Compound	Symmetry	Case	Method	Remark	Result	experiment
bismuth disulfide	No. 12	antimony substituting for bismuth (site 1 of 2), site fraction 1/12	rVV10	-	substitution energy E_sub 0.28 eV	-
NaCuC2(110) surface	No. 123	10.5-Å-thick slab	hybrid DFT (HSE06)	-	E_surf 0.16 J m-2	-
Pt2CuGa	No. 139	neutral gallium-on-copper antisite defect, supercell size: 32 atoms	DFT (PBEsol)	-	DOS within ~0.4 eV of EF 0.249 states/eV per atom	-
anticotunnite lithium sulphide	-	-	DFT (r2SCAN)	-	computed min. direct gap 4.766 eV	-
triclinic bismuth niobate	-	molybdenum substituting for niobium (site 2 of 2), site fraction 1/4	optPBE-vdW	-	computed widest band gap in the vicinity of the Fermi level 1.947 eV; computed ε(lowest unoccupied) − ε(highest occupied) 0.000 eV	undoped BiNbO4 (P-1): band gap = 3.36 eV (powder, diffuse reflectance)
La2RhSe	R-3m	-	PET-OMat-S (machine-learned potential)	without LO-TO splitting	ω_max(Γ) 140 1/cm	-
AsSe2	No. 12	atomically thin sheet, 3 ML	DFT (LDA)	-	valence band maximum below the vacuum level 4.95 eV	-
LaRh6Ge4	P-6m2	neutral Ge vacancy (9-fold site), 33-atom cell, from the pure elements	rev-vdW-DF2	doubtful: it includes the strain energy of another functional's geometry	E_form 3.34 eV	-